Crystal & Space group & Case & expt. & Theory & Remark & Result \\
\hline
CrSeO5 & P4/n, No. 85 & - & - & r2SCAN & - & largest spin moment on one atom 2.360 μB \\
Ga3AlN4 (gallium aluminum nitride) & P3m1, No. 156 & +1.2% shear strain between [0001] and [1-100] & - & PBEsol & - & mean distance to the nearest neighbour 1.925 Å; shortest distance from Al to its first shell of neighbours 1.895 Å; longest distance from Al to its first shell of neighbours 1.921 Å \\
Ti5Ge3 (titanium germanide) & P63/mcm, No. 193 & +3% uniaxial strain along [0001] & unstrained Ti5Ge3 (P63/mcm): volume 16.06 Å³/atom (diffraction) & PBEsol & - & volume 16.0 Å³ per atom \\
Sn3SSe5 & P3m1, No. 156 & -2% biaxial strain in the (0001) plane & - & SevenNet-0+D3(BJ) (machine-learned potential) & - & volume 23.9 Å³ per atom \\
Ru2Nb3N5 (ruthenium niobium nitride) & R-3m, No. 166 & - & - & r2SCAN & - & density of states within about 0.2 eV of the Fermi level 0.300 states/eV per atom \\
Li-Cd compound LiCd3 & Fm-3m, No. 225 & at 3 GPa & - & LAK & - & density of states within about 0.2 eV of the Fermi level 0.216 states/eV per atom; mean Fermi velocity 14.05 10⁵ m/s \\
CsRbSnI6 & F-43m & -0.75% biaxial strain in the (111) plane & - & PET-OMat-S (machine-learned potential) & - & volume 47.3 Å³ per atom \\
BiSbSTe2 & - & sheet & - & PBE & - & lattice constant a 4.226 Å; lattice constant b 7.338 Å; mean distance to the nearest neighbour 2.974 Å; height between the outermost atoms 7.026 Å; shortest distance from Bi to its first shell of neighbours 2.983 Å; longest distance from Bi to its first shell of neighbours 3.067 Å \\
SrAl2ZrO6 (strontium aluminum zirconium oxide) & I-42m, No. 121 & at 2.5 GPa & - & PBEsol & - & calculated band gap 2.82 eV \\
ZnSiBi2 & P3m1, No. 156 & - & - & LAK & - & density of states within about 0.2 eV of the Fermi level 0.278 states/eV per atom; mean Fermi velocity 3.828 10⁵ m/s \\
HfVN2 & P4/mmm & -2.4% uniaxial strain along [100] & - & MACE-MPA-0 (machine-learned potential) & not the ground state & energy relative to the unstrained cell 6.045 meV/atom; uniaxial stress, positive in tension -7.796 GPa \\
TiSiC2 & P3m1, No. 156 & - & - & PBE & - & static permittivity 19.5 \\
WMo3Te8 (tungsten molybdenum telluride) & P-6m2, No. 187 & - & - & rev-vdW-DF2 & - & volume 25.4 Å³ per atom \\
Cu2Te & Fm-3m & at 3 GPa & - & PW91+SOC & doubtful & density of states within about 0.2 eV of the Fermi level 0.047 states/eV per atom \\
Sc3BiO6 (scandium bismuth oxide) & R3, No. 146 & R3 order with 50% unlike pairs & - & PBEsol & - & lattice constant a 5.499 Å; lattice constant c 14.35 Å; density 5.830 g/cm³; mean distance to the nearest neighbour 2.092 Å \\
InN (indium nitride) & P-6m2, No. 187 & started as WC type & - & PBEsol & - & density of states within about 0.2 eV of the Fermi level 0.181 states/eV per atom; mean Fermi velocity 4.010 10⁵ m/s \\
RbAsF6 & R-3 & at 12 GPa & - & PBE+D3(BJ) & - & calculated band gap 5.14 eV \\
Ti2VS4Se2 & P3m1, No. 156 & -1% biaxial strain in the (0001) plane & - & LDA & - & net moment 0.05 μB per atom \\
ReSSe & P63mc, No. 186 & at 4 GPa & - & r2SCAN & doubtful: the k-mesh, or the interpolation on it, may be too coarse & density of states within about 0.2 eV of the Fermi level 0.661 states/eV per atom \\
BAs & Fm-3m & - & - & PBE & - & density of states within about 0.2 eV of the Fermi level 0.394 states/eV per atom; mean Fermi velocity 12.39 10⁵ m/s; energy relative to the zinc blende structure 894.7 meV/atom \\
CuS (copper sulfide) & P42/mmc, No. 131 & +1% uniaxial strain along [110] & unstrained CuS (P63/mmc): volume 17.04 Å³/atom (diffraction) & PBE & - & volume 18.4 Å³ per atom \\
HfPtSSe3 & - & sheet & - & HSE06@PBE & - & calculated smallest direct gap 1.464 eV \\
Ti2SiGe3 & C2, No. 5 & - & - & PBEsol & - & density of states within about 0.4 eV of the Fermi level 0.355 states/eV per atom \\
purple plague (AuAl2) & - & -1.5% uniaxial strain along [001] & - & PET-OMat-S (machine-learned potential) & - & lowest optical phonon at the zone centre (negative if imaginary) 198.1 cm⁻¹ \\